Computed values

Crystal	Symmetry	Case	lab value	Theory	Remark	Result
ZrCo₂Si₂	#129	-	-	r2SCAN meta-GGA	-	majority-minus-minority spin polarisation of the current 0.00 %; lowest plasma frequency ω_p along any direction 2.53 eV; largest principal value of the plasma frequency tensor 4.01 eV; ρλ figure of merit 14.6 10⁻¹⁶ Ω m²; (ρλ)_min (best transport axis) 12.0 10⁻¹⁶ Ω m²; resistivity–mean free path product along the least favorable axis 25.9 10⁻¹⁶ Ω m²
ordered PbMg₀.₅Zn₃.₅SnO₄	#1	-	-	r²SCAN+rVV10	-	mean atomic volume 15 A^3/atom
Ba₃In₂O₆	#167	-	Ba3In2O6 (tetragonal, I4/mmm): band gap 2.8 eV (powder)	HSE06 hybrid DFT	-	calculated energy gap 4.0 eV
K₄AgBiSe	#74	-	-	r²SCAN+rVV10	-	net spin moment 0.0 μB per atom
C14 CeOs₂(101̄3) slab	#194	-	-	r2SCAN meta-GGA	-	surface energy γ 2.0 J/m²
TlO(OH)	Cmc21	species: H2O	-	r²SCAN+rVV10	-	energy release (−ΔE) on reactive uptake of H₂O 0.72 eV per molecule; first-step H₂O uptake by mass 7.6 %
2H-zinc sulfide	-	-	-	an optimally tuned hybrid (PBE-based, with a spin-orbit correction)	-	calculated optimally tuned hybrid-functional separation between the lowest direct gap and the fundamental gap 0.00 eV
Ca₃Re₅O₂₀	#82	-	-	r2SCAN meta-GGA	the magnetic order is undecided	largest local moment 0.14 μ_B; saturation magnetisation μ_0M_s 0.03 T; unsigned degree of spin polarisation at E_F 99 %
ThCr₄C₄	#87	neutral missing C atom (v_C)	-	r2SCAN meta-GGA	-	vacancy-induced change in total magnetic moment 1.8 μ_B
Zn₆As₃Br₂Cl	#24	Li substitutional on Zn (Li_Zn)	-	derived from HSE06, and from the study of a defect (r²SCAN+rVV10, against HSE06's band edges, with one trapped carrier's self-interaction removed)	-	energy separation between the dopant's acceptor level and the closer band edge 0.99 eV
tetragonal barium peroxide	-	-	-	HSE06 hybrid DFT	-	calculated smallest valence-to-conduction band separation at the same k-point 3.82 eV; calculated band gap in the presence of spin-orbit coupling 3.81 eV
ZnIn₂SnO₆	#146	-	-	r2SCAN meta-GGA	-	density 7.04 g/cc; energy relative to competing phases 39 meV/atom; E_coh 4.43 eV atom⁻¹
inverse spinel Mg2SnO4	Imma	-	Mg2SnO4 (spinel, Fd-3m): density 4.864 g/cm³ (X-ray density)	r2SCAN meta-GGA	-	density 4.76 g/cc; energy relative to competing phases 10 meV/atom; E_coh 5.08 eV atom⁻¹
Be13C5N2	C2	interstitial H	-	the study of a defect (r²SCAN, against HSE06's band edges)	-	mid-gap defect formation energy in the most favourable chemical-potential limit 1.65 eV
Fe₇Cu₂	#69	-	-	r2SCAN meta-GGA	-	G 50 GPa; elastic modulus 137 GPa
SiAsS	#17	-	-	HSE06+D3	-	net spin moment 0.0 μB per atom
YAgS₂	#62	P substitutional on S (P_S)	-	the study of a defect (r²SCAN, along one configuration coordinate)	-	defect emission linewidth (FWHM) at T = 300 K 0.38 eV; total Huang-Rhys (HR) factor of the defect centre 17.1
NaSrTeF	P4/nmm	-	-	r²SCAN+rVV10	-	G 22 GPa; elastic modulus 55 GPa
C40 vanadium disilicide	#181	-	formation enthalpy -125.6 kJ/mol, or -0.4339 eV/atom (hexagonal)	DFT (PBEsol)	-	formation enthalpy -0.6 eV atom⁻¹
KMn2(PO4)3	R-3c	double counting: following, kelvin: 600, wavelength: 633	-	r²SCAN+DMFT at 600 K with no U on the anions	-	paramagnetic gap from the DMFT optics calculation 2.3 eV; reflectance at a wavelength of 633 nm from dynamical mean-field theory 12 %; α(633 nm) from DMFT 0.0 per μm; optical absorption edge of the insulator at α = 5 μm⁻¹ from dynamical mean-field theory 2.5 eV; DMFT solar absorptance of an insulating film 200 nm thick 18 %
Gd₂YO₃ClF₂	#129	-	-	r²SCAN+rVV10	-	net spin moment 0.0 μB per atom
inverse spinel nickel ferrite(110) slab	#91	-	-	r2SCAN meta-GGA	-	ionization potential (IP) 5.1 eV
BaZnGe	#194	-	-	r2SCAN meta-GGA	-	net spin moment 0.0 μB per atom
BeGa₂GeAs₄	#121	-	-	evGW0 from r²SCAN	-	E_g^dir (evGW₀) 1.92 eV
Tb₄Ga₁₃	#229	-	-	r2SCAN meta-GGA	-	G 14 GPa; elastic modulus 41 GPa
La₅Al₄Br₄	#140	-	volume 26.61 Å³/atom (diffraction)	r²SCAN+rVV10	-	mean atomic volume 27 A^3/atom
ordered Mg₀.₅Zn₀.₅Pd(101) slab	#139	-	-	r2SCAN meta-GGA	-	surface energy γ 1.6 J/m²
Sr2AlSbO6	Fm-3m	(100) surface	-	r2SCAN meta-GGA	-	surface energy γ 1.4 J/m²
UB₆O₁₂	#2	-	-	r2SCAN meta-GGA	-	calculated smallest valence-to-conduction band separation at the same k-point 1.50 eV
OsSiS	#31	-	-	r²SCAN+rVV10	-	formation enthalpy -0.4 eV atom⁻¹
CaPt₂Sn₃(111) slab	#224	-	-	DFT (PBEsol)	-	vacuum work function 3.5 eV
Sr₃MgCdAs₂Se₂	#160	-	-	DD-RSH-CAM with spin-orbit coupling	-	calculated excess of the smallest direct bandgap over the fundamental bandgap at the DD-RSH-CAM level 0.03 eV